| Formula | Space group | Case | measured | Method | Volume [Å³/atom] |
|---|---|---|---|---|---|
| Pd2CoNi | C2/m | - | - | r2SCAN | 13.2 |
| Cd2HgZn3Te6 | P3m1 | - | - | HSE06 | 32.1 |
| GaCuNiRu | F-43m | - | - | vdW-DF2 | 13.8 |
| Zr4SeS | P-6m2 | - | - | r2SCAN | 21.2 |
| InAu3 | Pm-3m | - | InAu3 (Pmmn): volume 17.98 Å³/atom (diffraction) | SG4 | 17.9 |
| LaPt2Zn3 | P6/mmm | - | - | PBEsol | 17.7 |
| BaSr | Fd-3m | - | - | HISS+SOC | 62.6 |
| Mg3Cd3Se5Te | P3m1 | - | - | r2SCAN | 28.7 |
| NbAgAu | P63/mmc | - | - | rVV10 | 18.0 |
| Ga2IrSc | Cmcm | uniaxially strained by +3% along [010] | - | vdW-DF2 | 18.6 |
| Ag2SrBaS2Se | Cm | - | - | vdW-DF3-opt2 | 26.4 |
| CdPb2S2Se | P1 | - | - | PBEsol | 25.7 |